First-principles data

formula  space group  observed  method  elastic modulus C33 [GPa]  elastic modulus C44 [GPa]  elastic modulus C66 [GPa]
yttrium gallium garnet (Ga5Y3O12)  -  C44 95.47 GPa (ultrasonic velocities)  BLYP  238  83.9  83.9
diamond-cubic Ge  Fd-3m, #227  C44 66.7 GPa (diamond, 298 K)  HSE06+D3  135  72.6  72.6
orthorhombic GaLaO3  -  -  MS2  323  95.9  94.4
alpha-Sn  -  C44 36.2 GPa (inelastic neutron scattering)  OFR2  52.7  31.4  31.4
alpha-Cr  -  C44 100.8 GPa (single crystal, 300 K)  B3LYP  232  89.3  89.3
perovskite TaKO3  -  C44 109 GPa (cubic, single crystal, 298 K)  rVV10  419  96.5  96.5
YAB (YAl3B4O12)  -  C33 270.9 GPa (295 K, ultrasonic pulse-echo), C44 74.9 GPa (295 K, ultrasonic pulse-echo)  r2SCAN+rVV10  278  76.4  103
3C-SiC  -  C44 256 GPa (cubic)  r2SCAN+D4  416  264  264
TiOCl  Pmmn, #59  -  rev-vdW-DF2  28.9  15.5  44.2
wurtzite CdS  P63mc  C33 91.83 GPa (hexagonal, single crystal, 298 K), C44 14.8 GPa (wurtzite), C66 16.3 GPa  PBE  85.6  15.1  16.7
fcc Ag  -  C44 45.4 GPa (cubic, 298 K)  revTPSS  151  60.8  60.8
orthorhombic MnEuO3  -  -  PBE  255  86.2  92.2
grossular (Al2Ca3Si3O12)  -  C44 104.6 GPa (grossular, garnet, single crystal, 298 K, 99 mol% grossular)  MS2  320  102  102
ThO2  Fm-3m, #225  C44 79.7 GPa (fluorite, single crystal, 300 K, ultrasonic pulse-echo)  HSEsol  397  85.9  85.9
B3 BeTe  -  -  r2SCAN0  106  55.1  55.1
beryl (Al2Be3Si6O18)  -  C33 280 GPa (beryl), C44 67.7 GPa (beryl), C66 97.25 GPa (beryl)  optB88-vdW  268  60.5  83.9
VDyO4  I41/amd, #141  C66 15 GPa  revPBE+D3  299  45.3  15.9
bixbyite Y2O3  -  C44 74.6 GPa (cubic)  PBE+D3  213  70.8  70.8
beta-HfB2O5  -  -  PBE0  464  160  133
beta-AgI  P63mc, #186  C33 35.4 GPa (β, single crystal, 298 K, constant electric field), C44 3.73 GPa (295 K), C66 3.99 GPa (wurtzite, 298 K)  vdW-DF3-opt2  42.4  4.0  4.5
tetragonal CsPb2Br5  I4/mcm  -  rVV10  22.2  10.8  17.1
1T-VSe2  P-3m1, #164  -  optB88-vdW  40.3  13.8  48.3
YAG (Y3Al5O12)  Ia-3d  C44 115 GPa (garnet, single crystal, 298 K)  LAK  336  116  116
monoclinic ZrO2  P21/c  -  RPBE  254  61.0  104